Calculated properties

- Ga$_{3}$In$_{2}$YSc$_{3}$N$_{9}$ in #157, -3% [1-100] uniaxial strain, lateral dimensions fixed: DFT-PBEsol (remark: doubtful) hole mass (harmonic mean over directions) 0.613 m_e
- SiGa in #119: DFT (LDA) (remark: doubtful: it includes the strain energy of another functional's geometry) energy of formation 0.22 eV/atom
- Ti$_{2}$AgNaRb$_{2}$O$_{6}$ in #5, [001], [010] shear strain component = +2.25%: DFT-PBEsol (remark: doubtful: the differences between the cells may be largely numerical noise or rounding) mean electron mass 0.91 m_e
- Pt2STe, sheet, -1% uniaxial strain along a shortest lattice vector: DFT (LDA) density of states within about 0.2 eV of the Fermi level 0.549 states/eV per atom, energy relative to the unstrained cell 0.450 meV/atom, uniaxial stress, positive in tension -0.476 N/m
- MoWCr$_{2}$N$_{4}$ in #156, +0.8% isotropic strain within the (0001) plane: DFT-PBE density of states within about 0.4 eV of the Fermi level 0.612 states/eV per atom, energy relative to the unstrained cell 2.240 meV/atom, mean in-plane stress, positive in tension 5.432 GPa
- PtPdSe2S2, sheet, +0.5% uniaxial strain along a shortest lattice vector: PBEsol+SOC (remark: doubtful) electron affinity 4.49 eV
- GaIn$_{2}$SeS$_{3}$ in #156: PBE+D3(BJ) density of states within about 0.2 eV of the Fermi level 0.427 states/eV per atom
- Al$_{2}$GaAs$_{3}$ in #156, -1.6% uniaxial strain parallel to [1-100]: GFN1-xTB (tight binding) energy relative to the unstrained cell 1.417 meV/atom, uniaxial stress, positive in tension -1.250 GPa
- ordered Si$_{3.5}$Ge$_{0.5}$C$_{3}$ in #8, at a pressure of 8 GPa: PET-OMAD-S (machine-learned potential) volume 11.3 Å³/atom
- ordered W$_{0.5}$Mo$_{0.5}$S$_{2}$, 2D sheet, isotropic in-plane strain of +3%: DFT-PBEsol mean distance to the nearest neighbour 2.413 Å, height between the outermost atoms 3.062 Å, shortest distance from Mo to its first shell of neighbours 2.415 Å, longest distance from Mo to its first shell of neighbours 2.423 Å
- In4Se3S in P3m1: r²SCAN+D3(BJ) mean electron mass 0.13 m_e
- bismuth niobate in #119: SevenNet-l3i5 (machine-learned potential) lowest optical phonon at the zone centre (negative if imaginary) -174.3 cm⁻¹
- ordered Hf$_{0.5}$Zr$_{0.5}$Cl$_{4}$ in #3, -0.75% isotropic strain within the (001) plane: HSE06@PBE calculated band gap 5.19 eV
- Rb$_{2}$GeSe$_{3}$ in #12, -1.6% uniaxial strain parallel to [001]: DFT-PBEsol lattice constant a 13.81 Å, lattice constant b 7.080 Å, lattice constant c 9.826 Å, density 3.987 g/cm³, mean distance to the nearest neighbour 2.688 Å, shortest distance from Se to its first shell of neighbours 2.309 Å; vs measured: Rb2GeSe3 (C2/m): a = 13.885, b = 7.133, c = 9.984 Å (X-ray diffraction, on the paper's own axes)
- ordered Sc$_{0.8}$Ga$_{0.2}$N in #12: PET-OMat-S (machine-learned potential) (remark: without LO-TO splitting) top optical phonon 603 cm-1
- MoSSe in P63mc, +2.25% biaxial strain in the (0001) plane: GW (G0W0@PBE) calculated band gap 0.95 eV; vs measured: MoSSe (P3m1): optical gap 1.78 eV (film, 1 layer, 0 K, photoluminescence of the neutral exciton)
- AlGa$_{2}$As$_{3}$ in #44, +1% uniaxial strain parallel to [010]: B3LYP calculated smallest direct gap 1.947 eV
- LuYO$_{3}$ in #156, +1.6% uniaxial strain parallel to [0001]: AM05 volume 12.8 Å³/atom
- Zn$_{2}$Pb$_{3}$SeTe$_{4}$ in #12, +1.6% uniaxial strain parallel to [100]: DFT-PBEsol calculated band gap 0.00 eV
- monoclinic zirconium oxide in #14, +2.25% isotropic strain within the (001) plane: SevenNet-l3i5 (machine-learned potential) volume 12.5 Å³/atom; vs measured: unstrained ZrO2 (P21/c): volume 11.73 Å³/atom (298 K, diffraction)
- MoSeTe in #6, +0.5% uniaxial strain parallel to [001]: rev-vdW-DF2 calculated smallest direct gap 0.843 eV
- Ba$_{2}$Mn$_{2}$Sb$_{3}$Bi in #107: DFT-PBE (remark: without LO-TO splitting) top optical phonon 195 cm-1
- tungstic oxide in #129: DFT-PBEsol volume 13.9 Å³/atom; vs measured: volume 13.83 Å³/atom (diffraction)
- fluorite-type silicon dioxide: rSCAN calculated smallest direct gap 2.654 eV; vs measured: SiO2 (P42/mnm): optical gap 8.75 eV (single crystal, 290 K, optical absorption threshold)